cubic AlPdLi2 in F-43m
functional: optB88-vdW
computed band gap: 0.0 eV

monoclinic ZrSSe in C2/m
functional: r²SCAN+rVV10
computed band gap: 0.7 eV
measured: ZrSSe (alloy, P-3m1): band gap = 1.32 eV (optical absorption)

wurtzite cadmium selenide, uniaxial strain ε = +1% along [0001]
functional: PBEsol0
computed band gap: 1.9 eV
measured: unstrained CdSe (α, P63mc): band gap = 1.74 eV (298 K)

tetragonal NbK3O8 in I-42m, ε_biax = +3.6% in the (100) plane
functional: PBE0@PBE
computed band gap: 5.9 eV

TiS2 in P63/mmc, -1.5% uniaxial strain along [0001]
functional: rVV10
computed band gap: 0.0 eV
measured: unstrained TiS2 (C6, P-3m1): optical gap = 0.7 eV (298 K, Ti1+xS2, x near 0)

delafossite copper tantalum nitride in R-3m, ε = -3% along [1-100], all other strain components zero
functional: DFT (r2SCAN)
computed band gap: 0.6 eV
measured: unstrained CuTaN2 (delafossite, R-3m): band gap = 1.5 eV (powder, diffuse reflectance)

In5GaPAs5 in P3m1, +1.5% biaxial strain in the (0001) plane
functional: HSE03
computed band gap: 0.3 eV

trigonal Sn3TiS7Se in P3m1, uniaxial strain ε = -4.5% along [11-20]
functional: hybrid DFT (HSE06)
computed band gap: 0.3 eV